Compound; Space group; System; Theory; Remark; Result; experimental value
Pt-Ga-Ag-Zn compound PtGaAgZn; P4mm; -; GGA-PBEsol; -; formation energy -0.15 eV/atom; -
cubic AlP; -; +3% biaxial strain in the (111) plane, other dimensions held; GGA-PBEsol; -; "strain energy per atom 23.05 meV atom⁻¹; average of the two in-plane principal stresses (tension taken as positive) 5.647 GPa"; -
K2RbIrH6; Fm-3m; -; GGA-PBEsol; -; "shear modulus (VRH average) 13.95 GPa; E_VRH 35.81 GPa; C11 62.35 GPa; C12 10.23 GPa; C44 8.93 GPa; frequency of the highest optical mode at Γ in the computed cell 2131 cm⁻¹"; -
Ba; Im-3m; -; HSEsol; -; calculated electronic band gap 0.00 eV; band gap 0 eV (bcc, a metal, no gap)
FeB-type SiTi; -; -; r2SCAN+rVV10; doubtful: it includes the strain energy of another functional's geometry; formation energy -0.82 eV/atom; formation enthalpy -143 kJ/mol (mass spectrometry)
KLiO (potassium lithium oxide); P4/nmm; -; LDA; -; directional harmonic mean hole mass ⟨1/mh*⟩⁻¹ 1.874 mₑ; -
KCdBiCl6 (potassium cadmium bismuth chloride); P312; -; GGA-PBEsol; without LO-TO splitting; highest-frequency Γ mode without LO–TO splitting 246 cm⁻¹; -
ordered Ga0.5Al0.5N; P-4m2; +0.8% biaxial strain in the (001) plane; r²SCAN; -; strain component in the direction normal to (001) -0.898 %; -
ordered Ca2IrIn0.5Ga0.5N; I4/mmm; -; GGA-PBEsol; -; formation energy -0.60 eV/atom; -
Al3Ga3P2Sb4; P3m1; +1.5% uniaxial strain along [11-20]; HSE06; -; mean atomic volume 26.3 Å³ per atom; -
HfCu3Se4 (hafnium copper selenide); P-43m; -; PET-MAD-S 1.6 (machine-learned potential); -; "Poisson's ratio (Hill) 0.260; longitudinal wave speed cL in a polycrystal 2.884 km s⁻¹; polycrystalline transverse sound velocity 1.642 km s⁻¹; θD from the mean sound velocity 191.1 K"; -
Mg-Cu compound Mg5Cu3; Cmmm; -; PET-OMat-S (machine-learned potential); -; mean atomic volume 17.0 Å³ per atom; -
SrMgCu2Ag2; P-3m1; on the lattice of SrMgCu2Zn2; HSE12s; -; calculated electronic band gap 0.00 eV; -
Sr-Cu-Sn compound SrCu2Sn2; C2/m; +2% uniaxial strain along [001], other dimensions held; HSE06; -; frequency of the lowest Γ-point optical mode (negative values denote imaginary frequencies) 89.12 cm⁻¹; -
Au5Al3; P4/mmm; -; WC; -; mean density of states in a window of roughly ±0.2 eV centred on EF 0.266 states/eV per atom; -
Mg2Pb5S4Se3; R3m; -; BEEF-vdW; doubtful: it includes the strain energy of another functional's geometry; formation energy -0.77 eV/atom; -
B2In2O4SSe; Cm; -; GGA-PBEsol; -; directional harmonic mean hole mass ⟨1/mh*⟩⁻¹ 3.147 mₑ; -
AcBr2I; Cmcm; -; GGA-PBEsol; -; εs 10.4; -
Mg2Zn2STeSe2; Pmm2; -; r²SCAN; -; "density ρ 4.109 g cm⁻³; average nearest-neighbor distance 2.474 Å; unit-cell parameter a 4.141 Å; b 8.296 Å; cell parameter along the c axis 5.846 Å; average distance between Te and its 4 nearest neighbours 2.676 Å"; -
KNa2VO4 (potassium sodium vanadium oxide); I-42m; at 7.5 GPa; PET-MAD-S 1.6 (machine-learned potential); -; frequency of the lowest Γ-point optical mode (negative values denote imaginary frequencies) 147.4 cm⁻¹; -
Cd2HgSe3 (cadmium mercury selenide); P-4m2; -; r²SCAN; without LO-TO splitting; highest-frequency Γ mode without LO–TO splitting 192 cm⁻¹; -
ordered Sc0.5Al0.5N; P-4m2; +1% biaxial strain in the (001) plane; r²SCAN; -; "strain energy per atom 1.345 meV atom⁻¹; average of the two in-plane principal stresses (tension taken as positive) 1.812 GPa"; -
PbAg2Se2; I4/mmm; -; GGA-PBEsol; -; formation energy -0.18 eV/atom; -
CdGa4P4Se; R3m; on the lattice of CdAl4P4Se; M08-HX; -; calculated electronic band gap 4.22 eV; -